Calculated properties

At the rev-vdW-DF2 level, a 2D slab of 4Ha-niobium(IV) selenide (4-layer-thick film) shows a workfunction of 5.80 eV. In experiments on NbSe2 (P63/mmc), the work function is 5.9 eV.